DFT results

Q: What does PET-OMAD-S (machine-learned potential) give for In2Se (space group C2/m) (+2.4% biaxial strain in the (100) plane)?
A: The volume is 26.6 Å³ per atom.

Q: What does DFT (r2SCAN) give for InGa4PAs4 (space group R3m) (at 2 GPa)?
A: The volume is 22.8 Å³ per atom.

Q: What does DFT (r2SCAN) give for LaAg5 (space group F-43m)?
A: The volume is 20.5 Å³ per atom.

Q: What does DFT (PBEsol) give for V2FePd5 (space group P-4m2) (remark: doubtful)?
A: The volume is 13.7 Å³ per atom.

Task: estimate the DFT (PBEsol) result for AgHg2InSe2S2 (space group Cm).
Answer: volume 26.3 Å³ per atom

Task: estimate the PET-OMat-S (machine-learned potential) result for CrCu5As (space group P4/mmm) (remark: not the ground state; doubtful: it relaxed to a cell whose proportions differ from the given one's by over 8%).
Answer: volume 14.1 Å³ per atom

Q: What does r2SCAN+D3(BJ) give for IAtCl2 (space group P-1) (at 0.5 GPa)?
A: The volume is 34.0 Å³ per atom.

Q: What does hybrid DFT (HSE06) give for Sn3P4 (space group P-43m)?
A: The volume is 25.0 Å³ per atom.

Q: What does MACE-MPA-0 (machine-learned potential) give for KScNb2O6 (space group I-42m)?
A: The volume is 12.5 Å³ per atom.

Q: What does DFT (PBEsol) give for Ti4NbMo5 (space group P4/mmm)?
A: The volume is 15.5 Å³ per atom.

Q: What does PET-OMat-S (machine-learned potential) give for CaMgCo4 (space group F-43m) (+1.5% uniaxial strain along [001])?
A: The volume is 14.6 Å³ per atom.

Task: estimate the rev-vdW-DF2 result for TaPt4S7Se3 (space group P3m1).
Answer: volume 19.6 Å³ per atom

Q: What does hybrid DFT (HSE06) give for InAl4AsSb4 (space group I-4) (at 1 GPa)?
A: The volume is 28.4 Å³ per atom.

Q: What does BEEF-vdW give for K2TiBr4I2 (space group C2/m)?
A: The volume is 37.5 Å³ per atom.

Task: estimate the MACE-MPA-0 (machine-learned potential) result for Sc5In3 (space group P63/mcm).
Answer: volume 24.0 Å³ per atom

Q: What does DFT (LDA) give for Ga6P2BiSb3 (space group P3m1)?
A: The volume is 25.4 Å³ per atom.

Task: estimate the DFT (PBEsol) result for In2SiO (space group I-42d).
Answer: volume 20.9 Å³ per atom

Experiment gives unstrained Sr2VO4 (I4/mmm) a volume of 13.22 Å³/atom (diffraction).
Task: estimate the DFT (PBEsol) result for α-Sr2VO4 (space group I4/mmm) (-0.5% biaxial strain in the (100) plane).
Answer: volume 12.8 Å³ per atom

Q: What does PET-OMAD-S (machine-learned potential) give for Y4Pt4GaSn (space group P4/m)?
A: The volume is 20.9 Å³ per atom.

Q: What does DFT (PBEsol) give for RuPtCu2Al2 (space group Fmm2)?
A: The volume is 13.8 Å³ per atom.

When BiTe (Fm-3m) is measured, the volume is 33.85 Å³/atom (diffraction).
Task: estimate the DFT (PBEsol) result for BiTe (space group Fm-3m).
Answer: volume 32.5 Å³ per atom

Task: estimate the hybrid DFT (HSE06) result for MoWCoNi2Si4 (space group C2) (at 8 GPa).
Answer: volume 13.3 Å³ per atom

Q: What does DFT (r2SCAN) give for Ca2MnBiO6 (space group C2/m) (-0.8% uniaxial strain along [010])?
A: The volume is 12.4 Å³ per atom.

Q: What does vdW-DF-C09 give for Rh3IrAl4 (space group P4/mmm) (at 2.5 GPa)?
A: The volume is 13.3 Å³ per atom.